monoclinic nickel diiodide (NiI₂) in C2/m, No. 12, -2.4% [100] uniaxial strain, lateral dimensions fixed by rVV10 -> largest on-site spin moment 1.242 μ_B, elastic strain energy 3.995 meV atom⁻¹, longitudinal stress in uniaxial tension (+) or compression (−) -1.847 GPa; vs experiment: unstrained NiI2 (C2/m): ordered moment 1.6 μB (for Ni, 4.2 K)
MgHg4S5 in I-4m2 by PBEsol -> wavenumber of the lowest-lying optical phonon at the Brillouin zone centre (negative if imaginary) 22.73 cm⁻¹
Ta2Nb2CN3 in P4/mmm, at 8 GPa by LAK -> average DOS within approximately ±0.2 eV of the Fermi level 0.460 states/eV per atom
cubic ordered In₀.₇₅Ga₀.₂₅As in P4̄3m, No. 215 by HSE06 -> calculated energy gap 0.32 eV; vs experiment: In0.75Ga0.25As (alloy, F-43m): band gap 0.57 eV (13 K, photoluminescence)